How well do first-principles methods describe CeCr2B6 (Immm)?

Volume
- calculated, GGA-PBE: 9.27 Å³/atom
- calculated, r²SCAN: 9.2 Å³/atom
- measured: 9.40 Å³/atom (diffraction)